[GGA-PBEsol] ordered Sr0.5Ca1.5IrAgN [Cmmm, no. 65]: average volume per atom = 19.5 A^3/atom
[GGA-PBEsol] Cr2 Hf1 Mo3 N6 [P3m1, no. 156]: average volume per atom = 9.5 A^3/atom
[MACE-MPA-0 (machine-learned potential)] Cr1 O6 Pb1 Sn1 Sr1 [F-43m, no. 216]: average volume per atom = 13.0 A^3/atom
[GGA-PBEsol] ordered Sr2InAg3Sn1.5Ge2.5 [Fmm2, no. 42]: average volume per atom = 23.0 A^3/atom
[MACE-MPA-0 (machine-learned potential)] Hg4MgSe2Te3 [R3m]: average volume per atom = 33.9 A^3/atom
[GGA-PBEsol] Co1 Ta3 [Cmmm, no. 65], external pressure of 8 GPa: average volume per atom = 15.2 A^3/atom
[LAK] bismuth niobate [C2/c, no. 15] (remark: doubtful: this method may have relaxed the cell to another structure than the given one): average volume per atom = 13.9 A^3/atom; vs measured: BiNbO4 (P-1): volume = 13.55 Å³/atom (diffraction)
[optB88-vdW] Cd3 Pb2 S6 Sn1 [P3m1, no. 156]: average volume per atom = 23.7 A^3/atom